Computed values

wurtzite GaN [P63mc]
functional: MS2
average volume per atom: 11 A^3/atom
experiment: volume = 11.52 Å³/atom (diffraction)

tetragonal HgCdK2Br6 [P4/mmm], at 4.5 gigapascals
functional: PET-MAD-S 1.6 (machine-learned potential)
average volume per atom: 30 A^3/atom

trigonal GeSi4C [P3m1]
functional: PBEsol
average volume per atom: 17 A^3/atom

rhombohedral AlGa4PAs4 [R3m], biaxial ε∥ = -2%, (0001) plane
functional: GFN1-xTB (tight binding)
average volume per atom: 23 A^3/atom

orthorhombic MoWO5 [Amm2], biaxial ε∥ = -0.5%, (100) plane
functional: PBE
average volume per atom: 13 A^3/atom

hexagonal Cu2NdGd3Si6 [P6/mmm]
functional: PBE+U
average volume per atom: 20 A^3/atom

Si4GeSn3 [R3m], +1.6% biaxial strain in the (0001) plane
functional: GFN1-xTB (tight binding)
average volume per atom: 27 A^3/atom

trigonal GaAgO2 [P3m1]
functional: LDA
average volume per atom: 13 A^3/atom
experiment: GaAgO2 (Pna21): volume = 13.59 Å³/atom (293 K, diffraction)